Simulation summary

Task: estimate the PBE result for LiCeMg (space group P6_3/mmc).
Answer: volume per atom 25 Å^3/atom

Q: What does r2SCAN give for zinc gallium sulfide (ZnGa2S4) (space group P-42m)?
A: The volume per atom is 21 Å^3/atom.

Q: What does r2SCAN+U give for MnIn2O4 (space group Fd-3m)?
A: The volume per atom is 13 Å^3/atom.

Q: What does r2SCAN+rVV10 give for arsenopyrite-type rhodium diphosphide (space group P2_1/c)?
A: The volume per atom is 15 Å^3/atom.

Q: What does optB86b-vdW give for tetragonal lead tin tetrafluoride?
A: The volume per atom is 16 Å^3/atom.

As measured, Tl3FeCl5 (I4/mcm) has a volume of 28.89 Å³/atom (diffraction).
Q: What does r2SCAN+U+rVV10 give for Tl3FeCl5 (space group I422)?
A: The volume per atom is 27 Å^3/atom.

Q: What does PBE give for EuGd2O4 (space group Cmcm)?
A: The volume per atom is 15 Å^3/atom.

Experimentally, Tl2HgSnTe4 (I-42m) has a volume of 31.54 Å³/atom (175 K, diffraction).
Task: estimate the r2SCAN+rVV10 result for Tl2HgSnTe4 (space group C222).
Answer: volume per atom 35 Å^3/atom

Q: What does r2SCAN give for CsCuFe2S4 (space group C2)?
A: The volume per atom is 26 Å^3/atom.

Task: estimate the r2SCAN result for ScNiSi2 (space group Cmcm).
Answer: volume per atom 15 Å^3/atom

Task: estimate the r2SCAN+U result for CoMoCl6 (space group C2).
Answer: volume per atom 26 Å^3/atom

Q: What does PBE give for sodium stannite (Na2SnO2) (space group C2/m)?
A: The volume per atom is 18 Å^3/atom.

Task: estimate the PBE result for Na5BO4 (space group Pmmn).
Answer: volume per atom 13 Å^3/atom

Task: estimate the r2SCAN+D4 result for NH4GeBr3 (space group R3m).
Answer: volume per atom 20 Å^3/atom

Task: estimate the HSE06 result for MgZrN2 (space group I4_1/amd).
Answer: volume per atom 11 Å^3/atom

Task: estimate the r2SCAN+U result for K3Mn2Sc2F13 (space group I4/mmm).
Answer: volume per atom 14 Å^3/atom